Simulation summary

crystal & space group & functional & result & observed \\
\hline
CaMn2O4 & C2221 & r²SCAN+U+rVV10 & density 4.73 g/cm³; energy above competing phases 29 meV/atom & CaMn2O4 (marokite, Pbcm): density 4.63 g/cm³ (single crystal, X-ray density) \\
KSnSb & No. 186 & HSEsol & calculated band gap 0.7 eV & optical gap 0.54 eV (from a Tauc plot for an indirect gap, at an unstated temperature, by diffuse reflectance) \\